Ga2Al2N3As in Cmm2, #35 | PET-OMat-S (machine-learned potential) | lowest optical phonon at the zone centre (negative if imaginary): 124.6 cm⁻¹
Cd3Hg2S4Te in R3m, #160 | PBEsol | lowest optical phonon at the zone centre (negative if imaginary): 17.08 cm⁻¹
Y-Co-Ga compound Y3Co2Ga in P4/mmm, #123, -1.5% biaxial strain in the (001) plane | SevenNet-l3i5 (machine-learned potential) | lowest optical phonon at the zone centre (negative if imaginary): 22.96 cm⁻¹
barium triselenide (BaSe3) in P-42_1m, #113, at 1 GPa | r2SCAN | lowest optical phonon at the zone centre (negative if imaginary): 62.04 cm⁻¹ | mean lattice thermal conductivity at 300 K: 1.298 W/(m K) | lattice thermal conductivity across the c axis at 300 K: 1.315 W/(m K) | lattice thermal conductivity along the c axis at 300 K: 1.264 W/(m K) | mean lattice thermal conductivity at 300 K with a single isotope of each element: 1.307 W/(m K) [experiment: BaSe3 (P-421m) at ambient pressure: thermal conductivity 1.07 W/(m K) (polycrystal, 295 K, total thermal conductivity of a semiconductor)]
tetragonal yttrium dicarbide in I4/mmm, #139, +1% biaxial strain in the (001) plane | SOGGA | lowest optical phonon at the zone centre (negative if imaginary): 329.9 cm⁻¹
In3NAs2 in P3m1, #156, +1% biaxial strain in the (10-10) plane | PBEsol | lowest optical phonon at the zone centre (negative if imaginary): 35.36 cm⁻¹
Ge2SeTe in R3m, #160, +3% uniaxial strain along [1-100] | rVV10 | lowest optical phonon at the zone centre (negative if imaginary): 42.77 cm⁻¹
SrSnS2 (strontium tin sulfide) in Cm, #8 | PBEsol | lowest optical phonon at the zone centre (negative if imaginary): -33.56 cm⁻¹
MoW3 in Immm, +2% biaxial strain in the (010) plane, other dimensions held | HSE06 | lowest optical phonon at the zone centre (negative if imaginary): 113.8 cm⁻¹
RbTcF6 in Fm-3m | PBEsol | lowest optical phonon at the zone centre (negative if imaginary): 13.16 cm⁻¹
hexagonal tungsten mononitride in P-6m2, #187 | HSE06 | lowest optical phonon at the zone centre (negative if imaginary): 488.4 cm⁻¹
KNaMg2Si4O10F2 in C2/m, -3% uniaxial strain along [100] | r2SCAN | lowest optical phonon at the zone centre (negative if imaginary): 78.89 cm⁻¹ | mean electronic relative permittivity: 2.371 | long-wavelength refractive index (mean over directions): 1.540
GeSi3 in R3m | r2SCAN | lowest optical phonon at the zone centre (negative if imaginary): 76.40 cm⁻¹
TeS2 in R-3m, -2% biaxial strain in the (0001) plane | r2SCAN+D3(BJ) | lowest optical phonon at the zone centre (negative if imaginary): 65.80 cm⁻¹
Sc3GaN4 in Cmmm, -1.5% biaxial strain in the (010) plane, other dimensions held | r2SCAN | lowest optical phonon at the zone centre (negative if imaginary): 92.35 cm⁻¹
columbite-type tin dioxide, +0.8% biaxial strain in the (001) plane | PBEsol | lowest optical phonon at the zone centre (negative if imaginary): 135.5 cm⁻¹
cobalt metastannate (CoSnO3) in R-3, #148 | SevenNet-l3i5 (machine-learned potential) | lowest optical phonon at the zone centre (negative if imaginary): 102.6 cm⁻¹
RbLi2ScP2 in P-3m1 | PBEsol | lowest optical phonon at the zone centre (negative if imaginary): 65.78 cm⁻¹
Heusler HfCo2Ga | PET-OMat-S (machine-learned potential) | lowest optical phonon at the zone centre (negative if imaginary): 181.8 cm⁻¹
KAl2F7 (potassium aluminum fluoride) in Cmmm, #65 | SevenNet-0+D3(BJ) (machine-learned potential) | lowest optical phonon at the zone centre (negative if imaginary): 68.33 cm⁻¹
CdAlGaSe2Te2 in C2, #5 | MACE-MPA-0 (machine-learned potential) | lowest optical phonon at the zone centre (negative if imaginary): 53.10 cm⁻¹
chalcopyrite silver gallium sulfide in I-42d, #122 | MACE-MPA-0 (machine-learned potential) | lowest optical phonon at the zone centre (negative if imaginary): 42.01 cm⁻¹
Ga4NP2As in Pmm2, #25 | r2SCAN | lowest optical phonon at the zone centre (negative if imaginary): 79.31 cm⁻¹
Sc3SbBi2 in P-3m1, #164 | LDA | lowest optical phonon at the zone centre (negative if imaginary): 77.81 cm⁻¹
PbGe2Si2 in R3m, #160 | PET-OMAD-S (machine-learned potential) | lowest optical phonon at the zone centre (negative if imaginary): 26.79 cm⁻¹ | mean lattice thermal conductivity at 300 K: 11.13 W/(m K) | lattice thermal conductivity across the c axis at 300 K: 13.83 W/(m K) | mean lattice thermal conductivity at 300 K with a single isotope of each element: 11.86 W/(m K)
GaAl2N3 (gallium aluminum nitride) in I-4m2, #119, +0.8% uniaxial strain along [100] | PBEsol | lowest optical phonon at the zone centre (negative if imaginary): 211.6 cm⁻¹ | mean lattice thermal conductivity at 300 K: 114.8 W/(m K) | lattice thermal conductivity across the c axis at 300 K: 135.6 W/(m K) | mean lattice thermal conductivity at 300 K with a single isotope of each element: 120.0 W/(m K)
Ir-In compound IrIn6 in P4/mmm, #123, at 4 GPa | PBEsol | lowest optical phonon at the zone centre (negative if imaginary): 43.13 cm⁻¹
Al3P2N in P-4m2, #115 | PBEsol | lowest optical phonon at the zone centre (negative if imaginary): 88.66 cm⁻¹ | mean electronic relative permittivity: 7.992 | mean lattice thermal conductivity at 300 K: 22.85 W/(m K) | lattice thermal conductivity across the c axis at 300 K: 26.22 W/(m K) | mean lattice thermal conductivity at 300 K with a single isotope of each element: 22.85 W/(m K) | long-wavelength refractive index (mean over directions): 2.827
SrRu2O6 (strontium ruthenium oxide) in P-31m, #162 | r2SCAN | lowest optical phonon at the zone centre (negative if imaginary): 104.6 cm⁻¹
A15 V3Sn, -1.5% uniaxial strain along [110] | PBEsol | lowest optical phonon at the zone centre (negative if imaginary): 87.28 cm⁻¹
ThSiSe in I4/mmm, #139 | HSE06 | lowest optical phonon at the zone centre (negative if imaginary): -243.5 cm⁻¹
scandium niobate (ScNbO4) in F-43m, #216 | r2SCAN | lowest optical phonon at the zone centre (negative if imaginary): 44.28 cm⁻¹ | mean electronic relative permittivity: 2.415 | long-wavelength refractive index (mean over directions): 1.554 | birefringence (extraordinary less ordinary index): 0.000